Simulation summary

With HSE06+D3, we obtain for zinc-blende InP (space group F-43m) an aggregate shear modulus of 35.9 GPa, a polycrystalline elastic modulus E of 93.1 GPa, an aggregate Poisson's ratio of 0.296, a second-order elastic constant C11 of 107 GPa, a second-order elastic constant C12 of 60.8 GPa and a second-order elastic constant C13 of 60.8 GPa. As measured, it has a shear modulus of 36.5 GPa (zincblende, isotropic polycrystal average), a Young's modulus of 89 GPa, a Poisson's ratio of 0.36, a C11 of 102.2 GPa (zinc-blende, single crystal, 298 K, average of three measurements, ultrasound velocity) and a C12 of 57.6 GPa (single crystal, 298 K).

With MS2, we obtain for monoclinic LaPO₄ an aggregate shear modulus of 51.3 GPa, a polycrystalline elastic modulus E of 134 GPa, an aggregate Poisson's ratio of 0.303, a second-order elastic constant C11 of 249 GPa, a second-order elastic constant C12 of 74.9 GPa and a second-order elastic constant C13 of 71.8 GPa. Experiment gives LaPO4 (P21/c) a shear modulus of 58 GPa (polycrystal), a Young's modulus of 151 GPa (polycrystal) and a Poisson's ratio of 0.28 (monazite).

Calculations on MnAl₂O₄ spinel (space group Fd-3m) with LAK yield an aggregate shear modulus of 90.4 GPa, a polycrystalline elastic modulus E of 235 GPa, an aggregate Poisson's ratio of 0.302, a second-order elastic constant C11 of 279 GPa, a second-order elastic constant C12 of 159 GPa and a second-order elastic constant C13 of 159 GPa. Experimentally, MnAl2O4 (Fd-3m) has a shear modulus of 88.7 GPa (single crystal, Brillouin scattering), a C11 of 271.3 GPa (single crystal, Brillouin scattering) and a C12 of 164.8 GPa (single crystal, Brillouin scattering).

Calculations on orthorhombic Ni₃V₂O₈ (space group Cmce) with r²SCANh yield an aggregate shear modulus of 74.0 GPa, a polycrystalline elastic modulus E of 190 GPa, an aggregate Poisson's ratio of 0.286, a second-order elastic constant C11 of 236 GPa, a second-order elastic constant C12 of 98.4 GPa and a second-order elastic constant C13 of 95.9 GPa.

Calculations on hcp Mg (space group P6₃/mmc) with OFR2 yield an aggregate shear modulus of 22.4 GPa, a polycrystalline elastic modulus E of 57.0 GPa, an aggregate Poisson's ratio of 0.270, a second-order elastic constant C11 of 72.6 GPa, a second-order elastic constant C12 of 32.3 GPa and a second-order elastic constant C13 of 21.3 GPa. When it is measured, the shear modulus is 17 GPa (approximate engineering value), the Young's modulus is 45 GPa (hcp, 298 K), the Poisson's ratio is 0.29 (isotropic), the C11 is 59.3 GPa (hexagonal, single crystal, 298 K), the C12 is 25.7 GPa (hexagonal, single crystal, 298 K, adiabatic) and the C13 is 20.8 GPa (single crystal).

With PBE0, we obtain for NaClO3 (space group P213) an aggregate shear modulus of 14.0 GPa, a polycrystalline elastic modulus E of 35.4 GPa, an aggregate Poisson's ratio of 0.265, a second-order elastic constant C11 of 47.6 GPa, a second-order elastic constant C12 of 13.8 GPa and a second-order elastic constant C13 of 13.8 GPa. As measured, NaClO3 (P213) has a shear modulus of 13.56 GPa (cubic, 298 K, Hill average of single-crystal constants, resonance), a Poisson's ratio of 0.277 (cubic, 298 K, Hill average of single-crystal constants, resonance), a C11 of 49.9 GPa (single crystal, 293 K, ultrasonic) and a C12 of 14.1 GPa (single crystal, 293 K, ultrasonic).

With MS2, we obtain for hcp Tm (space group P6₃/mmc) an aggregate shear modulus of 33.6 GPa, a polycrystalline elastic modulus E of 81.7 GPa, an aggregate Poisson's ratio of 0.217, a second-order elastic constant C11 of 93.4 GPa, a second-order elastic constant C12 of 26.5 GPa and a second-order elastic constant C13 of 24.1 GPa. When it is measured, the shear modulus is 30.4 GPa, the Young's modulus is 74 GPa (hcp, 300 K), the Poisson's ratio is 0.213 (hcp, 300 K), the C11 is 92.5 GPa (ultrasonic velocities at room temperature) and the C12 is 33.5 GPa (ultrasonic velocities at room temperature).

Calculations on Cs2KMnF6 (space group Fm-3m) with revTPSS yield an aggregate shear modulus of 15.9 GPa, a polycrystalline elastic modulus E of 40.8 GPa and an aggregate Poisson's ratio of 0.283.

Calculations on GdVO4 (space group I41/amd) with vdW-DF2 yield an aggregate shear modulus of 44.5 GPa, a polycrystalline elastic modulus E of 119 GPa, an aggregate Poisson's ratio of 0.331, a second-order elastic constant C11 of 213 GPa, a second-order elastic constant C12 of 39.3 GPa and a second-order elastic constant C13 of 75.4 GPa.

Calculations on cubic perovskite SrGeO₃ with BEEF-vdW yield an aggregate shear modulus of 115 GPa, a polycrystalline elastic modulus E of 276 GPa, an aggregate Poisson's ratio of 0.197, a second-order elastic constant C11 of 267 GPa, a second-order elastic constant C12 of 93.8 GPa and a second-order elastic constant C13 of 93.8 GPa.

With BEEF-vdW, we obtain for V₂AlC MAX phase (space group P6₃/mmc) an aggregate shear modulus of 132 GPa, a polycrystalline elastic modulus E of 316 GPa, an aggregate Poisson's ratio of 0.197, a second-order elastic constant C11 of 334 GPa, a second-order elastic constant C12 of 75.3 GPa and a second-order elastic constant C13 of 106 GPa. When it is measured, the shear modulus is 116 GPa (polycrystal, ultrasonic speeds of sound), the Young's modulus is 277 GPa (polycrystal, ultrasonic speeds of sound) and the Poisson's ratio is 0.2 (211 MAX phase).

Calculations on antifluorite Mg₂Sn with AM05 yield an aggregate shear modulus of 29.6 GPa, a polycrystalline elastic modulus E of 72.1 GPa, an aggregate Poisson's ratio of 0.220, a second-order elastic constant C11 of 76.4 GPa, a second-order elastic constant C12 of 26.3 GPa and a second-order elastic constant C13 of 26.3 GPa. In the lab, it shows a shear modulus of 34.2 GPa (Voigt average from measured stiffnesses), a C11 of 82.4 GPa (sound velocities) and a C12 of 20.8 GPa (300 K).